{"compound": "hexagonal KSnP", "space_group": "No. 186", "method": "GGA-PBEsol", "mean atomic volume [Å^3/atom]": 28.8}
{"compound": "cubic ordered Mo0.25W0.75", "space_group": "No. 225", "method": "GGA-PBEsol", "electronic density of states near the Fermi level (within about 0.4 eV) [states/eV per atom]": 0.511, "arithmetic mean of the Voigt and Reuss shear moduli [GPa]": 150.2, "Young's modulus (Voigt–Reuss–Hill average) [GPa]": 389.0, "maximum phonon frequency at Γ (simulation cell) [1/cm]": 220.6, "ΔH_mix from the Im-3m end members Mo and W [meV atom⁻¹]": -4.510, "VRH Poisson's ratio": 0.295}
{"compound": "CsCl-type ZrRu", "system": "-3% (001) biaxial strain", "method": "r²SCAN", "mean atomic volume [Å^3/atom]": 16.6, "experiment": "unstrained ZrRu (Pm-3m): volume = 17.21 Å³/atom (diffraction)"}
{"compound": "nickeline (NiAs)", "space_group": "P63/mmc", "system": "-2% biaxial strain in the (0001) plane", "method": "revPBE", "electronic density of states near the Fermi level (within about 0.2 eV) [states/eV per atom]": 0.579, "energy relative to the unstrained structure [meV atom⁻¹]": 6.589, "average in-plane stress (tensile positive) [GPa]": -4.104}